Mg3BN3 (P6_3/m)
functional: PET-OMat-S (machine-learned potential)
volume: 10.3 Å³ per atom
measured: Mg3BN3 (P63/mmc): volume 12.46 Å³/atom (diffraction)